{"formula": "In₂Ga₂SSe₃", "sg": "P3m1, trigonal", "case": "neutral Li interstitial, 32-atom supercell, elemental reference states", "xc": "PET-OMat-S (machine-learned potential)", "remark": "doubtful: it includes the strain energy of another functional's geometry", "defect formation enthalpy ΔHf [eV]": -1.00}
{"formula": "Hf₂ZrS₆", "sg": "C2/m, monoclinic", "xc": "PBE+D3(BJ)", "mean interlayer spacing ⟨d⟩ [Å]": 5.741}
{"formula": "MoSeS", "case": "sheet", "xc": "Stillinger-Weber (force field)", "remark": "doubtful: the cell and its end members may not have kept one structure", "mixing enthalpy ΔH_mix with respect to MoSe₂ and MoS₂ in the same 2D structure [meV atom⁻¹]": 13.62}
{"formula": "SiTiN₂(112̄0)", "sg": "R3̄m, rhombohedral", "case": "film thickness 6.9 Å", "xc": "PBE", "surface energy σ [J m⁻²]": 2.18}
{"formula": "Ni₂GeSi", "sg": "Pmm2, orthorhombic", "xc": "PBEsol", "E_f [eV per atom]": -0.39}
{"formula": "ZrTiN2", "sg": "P4/mmm", "xc": "PBE", "cell parameter a [Å]": 3.151, "cell length c [Å]": 4.438, "theoretical density [g/cm^3]": 6.296, "average nearest-neighbor distance [Å]": 2.219, "separation of the closest pair of atoms [Å]": 2.219}
{"formula": "HfTaNb₂N₄", "sg": "P3m1, trigonal", "case": "neutral Nb vacancy defect (site 2 of 2), 32-atom simulation cell", "xc": "r2SCAN+rVV10", "DOS near EF (about ±0.4 eV) [states/eV per atom]": 0.270}
{"formula": "tetragonal ZrO₂", "case": "Ti on the Zr site, 1 out of 8", "xc": "HSEsol", "calculated largest energy gap near the Fermi level [eV]": 5.122, "calculated E_LUMO − E_HOMO [eV]": 5.122, "expt.": "undoped ZrO2 (tetragonal, P42/nmc): band gap = 5.8 eV"}
{"formula": "Sn₂BiSb₃Te₈", "sg": "Cm, monoclinic", "case": "two-dimensional (2D) nanosheet, 1L nanosheet", "xc": "HSE06@PBE", "calculated band gap Eg [eV]": 0.86}
{"formula": "zinc-blende BP", "sg": "F4̄3m, cubic", "xc": "r²SCAN", "V/N [Å^3/atom]": 11.6, "expt.": "volume = 11.68 Å³/atom (diffraction)"}
{"formula": "Hf₃ZrO₈", "sg": "P4̄2m, tetragonal", "case": "neutral Hf interstitial, 24-atom supercell, elemental reference states", "xc": "SevenNet-l3i5 (machine-learned potential)", "defect formation enthalpy ΔHf [eV]": 4.54}
{"formula": "WMoS₄", "sg": "P6̄m2, hexagonal", "case": "Cr on the W site, 1 out of 4", "xc": "PBE+D3(BJ)", "remark": "doubtful", "substitution energy E_sub [eV]": 0.58}
{"formula": "Re₂N", "sg": "P6₃/mmc, hexagonal", "case": "C on the N site, 1 out of 8", "xc": "PBEsol", "cell parameter a [Å]": 2.836, "cell length c [Å]": 9.776, "average bond length at the dopant site (6 nearest neighbors) [Å]": 2.148, "relative variation of the volume per atom [%]": 0.119}
{"formula": "rutile VO2", "sg": "P42/mnm", "case": "(001) surface, 7.1 Å film", "xc": "WC", "DOS near EF (about ±0.2 eV) [states/eV per atom]": 0.463, "spin polarisation near the Fermi level [%]": 91.44, "maximum spin magnetic moment on a single atom [μ_B]": 0.724}
{"formula": "CaMoO₄", "case": "slab cut parallel to the (001) plane, thickness ≈ 8 Å", "xc": "LDA", "calculated band gap Eg [eV]": 3.30}
{"formula": "galena (PbS)", "xc": "HSE06", "calculated smallest direct gap [eV]": 0.702, "expt.": "smallest direct gap = 0.41 eV (rocksalt, 300 K)"}